As measured, CrNiP (Pnma) has a net moment of 0.272 μB/atom (with 9.7% by weight of a second CrNiP phase, at 4.2 K, from an Arrott plot of magnetisation, on a polycrystal). Within DFT-r2SCAN, CrNiP in Pnma is found to have a net spin moment of 1.00 μ_B/atom.
Within r2SCAN with HSE06 band edges, a F-site vacancy in Zr(PO4)F in C2/c (remark: further charges may be stable) is found to have a zero-phonon line for hole capture in charge state 0 of 4.39 eV, a Franck-Condon shift dFC for capture of a hole by a center of charge 0 of 2.00 eV, an average phonon energy for hole capture in charge state 0 of 51 meV, a lower bound on the HR factor for hole capture at charge 0 of 39.1, a classical barrier for nonradiative hole capture in charge state 0 of 0.71 eV and a free-to-bound emission peak (radiative hole capture, initial q = 0) of 2.38 eV.